{"compound": "B1 quicklime", "method": "PBEsol+D3(BJ)", "calculated band gap [eV]": 3.51, "observed": "optical gap = 6.9 eV (at an unstated temperature)"}
{"compound": "Zn2Cl3Br", "space_group": "Pmm2", "method": "GLLB-SC", "calculated band gap [eV]": 5.20}
{"compound": "TeSe", "space_group": "C2", "method": "HSE06", "remark": "doubtful: the result may owe much to the strain of another method's geometry", "calculated band gap [eV]": 0.55, "observed": "Se0.5Te0.5 (alloy, P3121): optical gap = 0.75 eV (approximate, nominal composition, optical absorption)"}
{"compound": "InGa4P4Sb", "space_group": "R3m", "method": "PET-MAD-S 1.6 (machine-learned potential)", "energy of formation [eV/atom]": -0.39}
{"compound": "InGaSSe", "space_group": "R3m", "system": "-2% biaxial strain in the (0001) plane", "method": "r2SCAN+D3(BJ)", "strain normal to the (0001) plane [%]": 1.164}
{"compound": "NbRuIrCo", "space_group": "Pmmm", "system": "ε_biax = +1.6% in the (001) plane", "method": "PBEsol", "lowest optical phonon at the zone centre (negative if imaginary) [cm⁻¹]": 138.4}
{"compound": "WTaS2Se2", "space_group": "P-6m2", "method": "HSE06+D3(BJ)", "remark": "without LO-TO splitting", "top optical phonon [cm-1]": 441}
{"compound": "FrOsF6", "space_group": "R-3m", "method": "HSE06", "remark": "doubtful: two programs disagree under PBEsol", "largest spin moment on one atom [μB]": 1.728}
{"compound": "KRb2InCl6", "space_group": "R-3", "method": "r2SCAN", "remark": "without LO-TO splitting", "top optical phonon [cm-1]": 280}
{"compound": "NbPd6Ga", "space_group": "P4/mmm", "system": "on the lattice of NbNi6Ga", "method": "PBEsol", "calculated band gap [eV]": 0.00}
{"compound": "chalcopyrite ZnSiAs2", "space_group": "I-42d", "method": "MS-B86bl", "volume [Å³/atom]": 21.8}
{"compound": "D022 VNi3", "system": "-0.8% uniaxial strain parallel to [001]", "method": "HSE06", "calculated band gap [eV]": 0.00}
{"compound": "Sr2Mn2OTe2F2", "space_group": "I4/mmm", "system": "-1% uniaxial strain parallel to [110]", "method": "sX-LDA", "calculated band gap [eV]": 2.74}
{"compound": "InAlSe2", "space_group": "Cc", "method": "PBEsol", "remark": "without LO-TO splitting", "top optical phonon [cm-1]": 368}
{"compound": "CaMg2Sb2", "space_group": "P-3m1", "system": "pressurized to 6 GPa", "method": "PET-OMAD-S (machine-learned potential)", "volume [Å³/atom]": 24.6, "observed": "CaMg2Sb2 (P-3m1) at ambient pressure: volume = 28.51 Å³/atom (diffraction)"}
{"compound": "RuNiZnGa", "space_group": "F-43m", "method": "HSE06", "bulk modulus [GPa]": 192}